Computed values

| formula | space group | case | method | cell volume per atom [Å3/atom] | measured |
|---|---|---|---|---|---|
| Hf₂Zr₂CN₃ | #156 | (0001) biaxial strain, ε = +3% | MACE-MPA-0 (machine-learned potential) | 12.8 | - |
| Ca2Pt2GaSn3 | Cm | at 1.5 GPa | HSE06 | 21.4 | - |
| HfReIr₂Co₂Al₂ | #115 | - | PBEsol | 13.8 | - |
| Si₄CSn₃ | #25 | - | PET-MAD-S 1.6 (machine-learned potential) | 22.0 | - |
| CuAlSTe | #5 | - | r2SCAN | 22.6 | - |
| rock-salt GaTe | Fm-3m | -0.75% uniaxial strain along [001] | rSCAN | 24.9 | unstrained GaTe (C2/m): volume = 29.94 Å³/atom (diffraction) |
| Nb₂Mo₂CN₃ | #156 | - | r2SCAN | 10.6 | - |
| Ge₂HfSiO₈ | #47 | - | MACE-MPA-0+D3(BJ) (machine-learned potential) | 9.9 | - |
| HfTa2VC3 | R3m | +2% biaxial strain in the (0001) plane | r2SCAN | 12.5 | - |
| BeHgZn₂S₄ | #160 | - | PBEsol | 19.3 | - |
| Ag₁₂Al₅In | #189 | - | GAM | 17.8 | - |
| Zr₂Ti₂CN₃ | #160 | [0001] axis strained uniaxially by +2.4% | PBEsol | 10.9 | - |
| Rh₄CuAl₅ | #123 | (001) biaxial strain, ε = -1.2% | BLYP | 13.8 | - |
| Ir₃AgCu₄ | #8 | (001) biaxial strain, ε = +1% | PBEsol | 13.4 | - |
| tungsten bronze K₂LaNb₅O₁₅ | - | (001) biaxial strain, ε = -3.6% | PBEsol | 12.7 | - |
| TaMoCo₂ | #11 | - | r2SCAN | 13.3 | - |